{"compound": "rhombohedral Sc2TeSe", "space_group": "R3m, no. 160", "method": "DFT (r2SCAN)", "density [g/cm³]": 5.407, "mean distance to the nearest neighbour [Å]": 2.765, "lattice constant a [Å]": 3.904, "lattice constant c [Å]": 20.70, "mean distance from Se to its 6 nearest neighbours [Å]": 2.711}
{"compound": "cubic Pb3SnO", "space_group": "Pm-3m, no. 221", "method": "DFT (r2SCAN)", "density [g/cm³]": 9.774, "mean distance to the nearest neighbour [Å]": 2.732, "lattice constant a [Å]": 5.046, "mean distance from Pb to its 2 nearest neighbours [Å]": 2.523}
{"compound": "Cr4AlGa", "space_group": "P4/nmm", "system": "2 + 2 superlattice", "method": "DFT (r2SCAN)", "density [g/cm³]": 6.858, "mean distance to the nearest neighbour [Å]": 2.444, "lattice constant a [Å]": 2.939, "lattice constant c [Å]": 17.09, "mean distance from Al to its 14 nearest neighbours [Å]": 2.722, "mean distance from Ga to its 14 nearest neighbours [Å]": 2.706}
{"compound": "rhombohedral Hf2B", "space_group": "R-3m, no. 166", "method": "DFT (r2SCAN)", "density [g/cm³]": 12.63, "mean distance to the nearest neighbour [Å]": 2.464, "lattice constant a [Å]": 3.162, "lattice constant c [Å]": 33.51, "mean distance from Hf to its 6 nearest neighbours [Å]": 2.807}
{"compound": "Pb2Sn2TeSSe2", "space_group": "Cm", "system": "2 + 2 superlattice", "method": "r²SCAN+rVV10", "density [g/cm³]": 7.001, "mean distance to the nearest neighbour [Å]": 2.775, "lattice constant a [Å]": 14.91, "lattice constant b [Å]": 4.268, "lattice constant c [Å]": 15.09, "β of the conventional cell [°]": 106.7}
{"compound": "tetragonal Nb4Cr2IrRh", "space_group": "P4/mmm, no. 123", "system": "SL with (m, n) = (2, 2)", "method": "DFT (r2SCAN)", "density [g/cm³]": 10.44, "mean distance to the nearest neighbour [Å]": 2.681, "lattice constant a [Å]": 3.115, "lattice constant c [Å]": 25.26, "mean distance from Rh to its 14 nearest neighbours [Å]": 2.920, "mean distance from Ir to its 14 nearest neighbours [Å]": 2.929}
{"compound": "hexagonal BaCuAs", "space_group": "P63/mmc, no. 194", "method": "DFT (r2SCAN)", "density [g/cm³]": 6.077, "mean distance to the nearest neighbour [Å]": 2.807, "lattice constant a [Å]": 4.341, "lattice constant c [Å]": 9.237, "mean distance from As to its 3 nearest neighbours [Å]": 2.506, "measured": "a = 4.372 Å (X-ray diffraction)"}
{"compound": "trigonal PdPt2NiSiGe", "space_group": "P3m1, no. 156", "system": "SL with (m, n) = (2, 2)", "method": "DFT (r2SCAN)", "density [g/cm³]": 12.37, "mean distance to the nearest neighbour [Å]": 2.422, "lattice constant a [Å]": 3.955, "lattice constant c [Å]": 13.00, "mean distance from Ge to its 7 nearest neighbours [Å]": 2.468, "mean distance from Si to its 7 nearest neighbours [Å]": 2.421}
{"compound": "SrLiSbTe3", "space_group": "P21/m", "method": "hybrid DFT (HSE06)", "density [g/cm³]": 5.197, "mean distance to the nearest neighbour [Å]": 2.928, "lattice constant a [Å]": 9.187, "lattice constant b [Å]": 4.428, "lattice constant c [Å]": 9.697, "β of the conventional cell [°]": 104.0}
{"compound": "Nb4Pt", "space_group": "R-3m", "method": "DFT (r2SCAN)", "density [g/cm³]": 10.87, "mean distance to the nearest neighbour [Å]": 2.770, "lattice constant a [Å]": 4.630, "lattice constant c [Å]": 13.99, "mean distance from Nb to its 14 nearest neighbours [Å]": 3.009}
{"compound": "trigonal Ag4PtAu", "space_group": "P-3m1, no. 164", "system": "SL with (m, n) = (3, 3)", "method": "DFT (r2SCAN)", "density [g/cm³]": 13.53, "mean distance to the nearest neighbour [Å]": 2.856, "lattice constant a [Å]": 2.856, "lattice constant c [Å]": 42.95, "mean distance from Au to its 12 nearest neighbours [Å]": 2.898, "mean distance from Pt to its 12 nearest neighbours [Å]": 2.862}
{"compound": "orthorhombic MoIrCo2", "space_group": "Amm2, no. 38", "method": "DFT (r2SCAN)", "density [g/cm³]": 13.28, "mean distance to the nearest neighbour [Å]": 2.568, "lattice constant a [Å]": 4.218, "lattice constant b [Å]": 5.298, "lattice constant c [Å]": 9.090, "mean distance from Mo to its 12 nearest neighbours [Å]": 2.624}
{"compound": "rhombohedral NaLiTa2O6", "space_group": "R3, no. 146", "system": "SL with (m, n) = (1, 1)", "method": "hybrid DFT (HSE06)", "density [g/cm³]": 7.149, "mean distance to the nearest neighbour [Å]": 1.978, "lattice constant a [Å]": 5.342, "lattice constant c [Å]": 13.75, "mean distance from Li to its 6 nearest neighbours [Å]": 2.222, "mean distance from Na to its 6 nearest neighbours [Å]": 2.420}
{"compound": "trigonal TiVMo2Se4Te4", "space_group": "P3m1, no. 156", "system": "SL with (m, n) = (1, 1)", "method": "r²SCAN+rVV10", "density [g/cm³]": 6.550, "mean distance to the nearest neighbour [Å]": 2.618, "lattice constant a [Å]": 3.491, "lattice constant c [Å]": 26.82, "mean distance from Ti to its 6 nearest neighbours [Å]": 2.650, "mean distance from V to its 6 nearest neighbours [Å]": 2.536}
{"compound": "cubic Ti6NiPt", "space_group": "F4132, no. 210", "system": "SL with (m, n) = (2, 2)", "method": "DFT (r2SCAN)", "density [g/cm³]": 7.282, "mean distance to the nearest neighbour [Å]": 2.563, "lattice constant a [Å]": 9.956, "mean distance from Pt to its 12 nearest neighbours [Å]": 2.797, "mean distance from Ni to its 12 nearest neighbours [Å]": 2.768}
{"compound": "ZrPt", "space_group": "Cmcm", "method": "DFT-PBEsol", "density [g/cm³]": 12.73, "mean distance to the nearest neighbour [Å]": 2.755, "lattice constant a [Å]": 3.386, "lattice constant b [Å]": 10.31, "lattice constant c [Å]": 4.278, "mean distance from Pt to its 9 nearest neighbours [Å]": 2.827}